Computed values

Calculations on boron nitride (No. 216) with PET-MAD-S 1.6 (machine-learned potential) yield a volume of 6 Å^3/atom. Measurements on BN (F-43m) find a volume of 5.91 Å³/atom (diffraction).